Formula; Symmetry; System; Functional; Remark; Result; measured
tantalum titanium carbide (Ta3Ti2C5); C2/m, monoclinic; -; SCAN; -; D(E) averaged from about 0.2 eV below to about 0.2 eV above E_F 0.285 states/eV per atom; -
Zr4C3N; R-3m, rhombohedral; biaxial ε_∥ = -0.75%, (0001) plane; PBEsol; -; "D(E) averaged from about 0.2 eV below to about 0.2 eV above E_F 0.176 states/eV per atom; E_strained − E_unstrained 2.513 meV per atom; avg. in-plane stress (+ = tension) -4.074 GPa"; -
Ti4In2CO; P-3m1, trigonal; biaxial ε_∥ = -0.5%, (0001) plane; PBEsol; -; "D(E) averaged from about 0.2 eV below to about 0.2 eV above E_F 0.534 states/eV per atom; E_strained − E_unstrained 0.668 meV per atom; avg. in-plane stress (+ = tension) -1.292 GPa"; -
copper sulphate; F-43m, cubic; -; LDA; -; "D(E) averaged from about 0.2 eV below to about 0.2 eV above E_F 0.958 states/eV per atom; DOS spin polarization near E_F -94.97 %; highest spin magnetic moment among all atomic sites 0.542 μ_B"; CuSO4 (Pnma): ordered moment 1 μB (powder, for Cu, neutron diffraction)
ordered Ta0.25Nb0.75N; Pm, monoclinic; -1% uniaxial strain parallel to [010]; r²SCAN; -; D(E) averaged from about 0.2 eV below to about 0.2 eV above E_F 0.272 states/eV per atom; -
CaCu5-type LaCo5; P6/mmm, hexagonal; biaxial ε_∥ = +1%, (0001) plane; PBEsol; -; "D(E) averaged from about 0.2 eV below to about 0.2 eV above E_F 1.588 states/eV per atom; DOS spin polarization near E_F -81.01 %; highest spin magnetic moment among all atomic sites 1.562 μ_B; E_strained − E_unstrained 1.868 meV per atom; avg. in-plane stress (+ = tension) 1.696 GPa"; unstrained LaCo5 (P6/mmm): ordered moment 1.76 μB (for Co, 293 K, time-of-flight neutron powder diffraction)
PtPd3SiGe3; Pm, monoclinic; -; r²SCAN; -; D(E) averaged from about 0.2 eV below to about 0.2 eV above E_F 0.247 states/eV per atom; -
intermetallic AuGa3; P63/mmc, hexagonal; -; PBE+D3(BJ); doubtful; D(E) averaged from about 0.2 eV below to about 0.2 eV above E_F 0.336 states/eV per atom; -
intermetallic AgCuSn; I4/mmm, tetragonal; -; BLYP; -; D(E) averaged from about 0.2 eV below to about 0.2 eV above E_F 0.318 states/eV per atom; -
intermetallic Fe2PtPd3Ni2; Amm2, orthorhombic; -; PBE; -; "D(E) averaged from about 0.2 eV below to about 0.2 eV above E_F 0.739 states/eV per atom; DOS spin polarization near E_F -60.06 %; highest spin magnetic moment among all atomic sites 3.231 μ_B"; -
CrTaS4; -; sheet; RPBE; not the ground state; "D(E) averaged from about 0.2 eV below to about 0.2 eV above E_F 0.374 states/eV per atom; DOS spin polarization near E_F 44.24 %; highest spin magnetic moment among all atomic sites 2.832 μ_B"; -
cubic molybdenum monocarbide; Fm-3m, cubic; -; LDA; -; "D(E) averaged from about 0.2 eV below to about 0.2 eV above E_F 0.617 states/eV per atom; mean carrier speed at the Fermi energy 6.042 10⁵ m/s"; -
tetragonal NbRu; -; +2.4% uniaxial strain parallel to [110]; PBEsol; -; "D(E) averaged from about 0.2 eV below to about 0.2 eV above E_F 1.166 states/eV per atom; mean carrier speed at the Fermi energy 4.557 10⁵ m/s; applied uniaxial stress (σ > 0 for tension) 3.871 GPa"; -
Nb2CS; P63/mmc, hexagonal; keeping the Zr2CS lattice; optB86b-vdW; -; D(E) averaged from about 0.2 eV below to about 0.2 eV above E_F 0.482 states/eV per atom; -
PtPd; Pm-3m; -; r²SCAN; -; "D(E) averaged from about 0.2 eV below to about 0.2 eV above E_F 1.082 states/eV per atom; mean carrier speed at the Fermi energy 5.375 10⁵ m/s"; -
CrMoC2; R-3m; +1% biaxial strain in the (0001) plane; LDA; -; "D(E) averaged from about 0.2 eV below to about 0.2 eV above E_F 0.505 states/eV per atom; mean carrier speed at the Fermi energy 3.804 10⁵ m/s; DOS spin polarization near E_F 26.27 %; highest spin magnetic moment among all atomic sites 1.943 μ_B"; -